| formula | symmetry | system | method | remark | result | measured |
|---|---|---|---|---|---|---|
| lanthanum vanadate (LaVO4) | P4/nbm | at 1.5 GPa | r2SCAN | - | static dielectric constant 15.9 | - |
| AgGa3As2S2 | P-4m2 | - | HSE06 | - | theoretical bandgap 1.18 eV | - |
| Ni2AgSn | P63/mmc | - | HSE06 | - | cell volume per atom 15.2 Å3/atom | - |
| bismuth niobate (BiNbO4) | C2/c | - | PBEsol | - | direction-averaged hole mass mh (harmonic mean) 0.690 m0; Hill shear modulus 55.82 GPa; Young's modulus (Voigt–Reuss–Hill average) 148.4 GPa; isotropic Poisson ratio (VRH) 0.329; isotropic aggregate VP 5.307 km/s | - |
| TaSi2C3 | P3m1 | +2% uniaxial strain along [0001], other dimensions held | PBEsol | - | lowest ω_opt(Γ) (< 0 if imaginary) 86.11 cm-1 | - |
| ordered In0.25Al0.75N | R3m | +2.4% biaxial strain in the (0001) plane | WC | - | theoretical direct gap Eg,dir 1.505 eV | - |
| Cs2RbTlPd2S4 | Cm | +1.12% shear strain between [001] and [010] | r2SCAN | - | average distance from each atom to its closest neighbor 2.759 angstrom; shortest Rb–neighbor distance in the first coordination shell 3.469 angstrom; longest Rb–X distance (X = first-shell neighbor) 4.494 angstrom | - |
| BaCaHf2O6 | Imm2 | - | r2SCAN | - | CBM effective mass 0.85 m0 | - |
| ordered BaAs0.5P3.5 | P1 | - | PET-OMAD-S (machine-learned potential) | - | cell volume per atom 25.0 Å3/atom | - |
| CmPd2 | Fd-3m | - | HSE06 | not the ground state | total magnetic moment per atom 2.39 μ_B/atom | - |
| NaAsS2 | C2/c | - | N12 | - | heat of formation -0.54 eV/atom | - |
| LuSbO4 | P2/c | - | HSE06 | - | K0 150 GPa | - |
| NaSrInF6 | P312 | - | HSE06 | - | theoretical direct gap Eg,dir 7.868 eV | - |
| SrCu2Ga | C2/m | - | PBEsol | - | cell volume per atom 20.3 Å3/atom | SrCu2Ga (R-3m): volume = 20.96 Å³/atom (diffraction) |
| SrCaY2Au4Zn4 | C2/m | +1.2% biaxial strain in the (001) plane | HISS | - | cell volume per atom 23.0 Å3/atom | - |
| SrCdCu4O6 | Pmm2 | - | WC | - | DOS near EF (about ±0.4 eV) 0.299 states/eV per atom | - |